{"formula": "tetragonal ZrOS", "sg": "P4/nmm", "xc": "DFT-PBE", "a [Å]": 3.610, "unit-cell edge length c [Å]": 6.391}
{"formula": "D022 ZrAl3", "xc": "DFT-PBE", "a [Å]": 3.959, "unit-cell edge length c [Å]": 9.018, "theoretical density [g/cm³]": 4.046, "average distance from each atom to its closest neighbor [Å]": 2.799, "smallest interatomic separation [Å]": 2.799, "expt.": "ZrAl3 (tetragonal, I4/mmm): density = 4.1 g/cm³"}
{"formula": "tetragonal La2AgCuSb4", "sg": "P-4m2", "xc": "DFT-PBE", "a [Å]": 4.411, "unit-cell edge length c [Å]": 10.74}
{"formula": "rhombohedral In2NAs", "sg": "R3m", "case": "under -2% of biaxial strain in the (0001) plane (on the ordered crystal's own axes)", "xc": "DFT-PBE", "a [Å]": 3.847, "unit-cell edge length c [Å]": 20.27}
{"formula": "orthorhombic CdBiS2Cl", "sg": "Pnma", "xc": "DFT-PBEsol", "a [Å]": 9.362, "length of lattice vector b [Å]": 3.952, "unit-cell edge length c [Å]": 12.51, "theoretical density [g/cm³]": 6.043, "average distance from each atom to its closest neighbor [Å]": 2.600, "smallest interatomic separation [Å]": 2.547, "expt.": "a = 9.541 Å (293.15 K, X-ray diffraction, on the paper's own axes)"}
{"formula": "tetragonal Sr2ZrTiO6", "sg": "I4/m", "case": "N at the O position (6-fold site), 4.17% N", "xc": "DFT-r2SCAN", "a [Å]": 5.653, "unit-cell edge length c [Å]": 8.150, "average nearest-neighbor distance at the 2-coordinate dopant site [Å]": 2.057, "atomic volume change ΔΩ/Ω0 [%]": 0.546}
{"formula": "spinel Sn3N4", "case": "Bi at the Sn position (4-fold site), 1 in 12", "xc": "DFT-PBEsol", "a [Å]": 9.115, "average nearest-neighbor distance at the 4-coordinate dopant site [Å]": 2.220, "atomic volume change ΔΩ/Ω0 [%]": 2.348}
{"formula": "trigonal MgZnO2", "sg": "P3m1", "xc": "DFT-PBEsol", "a [Å]": 3.265, "unit-cell edge length c [Å]": 5.125, "theoretical density [g/cm³]": 4.270, "average distance from each atom to its closest neighbor [Å]": 1.971, "average nearest-neighbor distance around Mg (CN = 4) [Å]": 1.971}
{"formula": "zinc-blende GaBi", "sg": "F-43m", "xc": "DFT-PBEsol", "a [Å]": 6.334, "theoretical density [g/cm³]": 7.286, "average distance from each atom to its closest neighbor [Å]": 2.743, "smallest interatomic separation [Å]": 2.743}
{"formula": "GaTe", "case": "Sb substituting for Te in a sheet, 1 in 18", "xc": "DFT-PBE", "a [Å]": 4.154, "out-of-plane distance between the outermost atoms [Å]": 5.043, "average nearest-neighbor distance at the 3-coordinate dopant site [Å]": 2.636, "relative change in area per atom [%]": 0.956}
{"formula": "trigonal WSSe", "sg": "P-3m1", "case": "P at the Se position, 1 in 8", "xc": "r²SCAN+D3(BJ)", "a [Å]": 3.239, "unit-cell edge length c [Å]": 12.54, "average nearest-neighbor distance at the 3-coordinate dopant site [Å]": 2.415, "atomic volume change ΔΩ/Ω0 [%]": -1.292}
{"formula": "orthorhombic Ti2HfCN2", "sg": "Immm", "xc": "DFT-PBE", "a [Å]": 3.096, "length of lattice vector b [Å]": 4.434, "unit-cell edge length c [Å]": 9.263, "theoretical density [g/cm³]": 8.208, "average distance from each atom to its closest neighbor [Å]": 2.179, "smallest interatomic separation [Å]": 2.164}
{"formula": "monoclinic TaNbSi4", "sg": "P2", "case": "W at the Nb position (site 1 of 2), 1 in 6", "xc": "DFT-PBEsol", "a [Å]": 4.750, "length of lattice vector b [Å]": 8.242, "unit-cell edge length c [Å]": 6.553, "average nearest-neighbor distance at the 10-coordinate dopant site [Å]": 2.672, "atomic volume change ΔΩ/Ω0 [%]": -0.632}
{"formula": "NaTiWO4", "case": "sheet", "xc": "DFT-PBEsol", "a [Å]": 2.869, "out-of-plane distance between the outermost atoms [Å]": 8.063}
{"formula": "rhombohedral WSiC2", "sg": "R3m", "case": "B at the Si position, 1 in 7", "xc": "DFT-PBEsol", "a [Å]": 3.069, "unit-cell edge length c [Å]": 16.56, "average nearest-neighbor distance at the 4-coordinate dopant site [Å]": 1.706, "atomic volume change ΔΩ/Ω0 [%]": -2.418}
{"formula": "tetragonal TiNiSn", "sg": "I-4m2", "case": "Ir at the Ni position, under +0.75% of biaxial strain in the (001) plane, 1 in 8", "xc": "DFT-PBE", "a [Å]": 4.238, "unit-cell edge length c [Å]": 5.985, "average nearest-neighbor distance at the 8-coordinate dopant site [Å]": 2.642, "atomic volume change ΔΩ/Ω0 [%]": 1.097}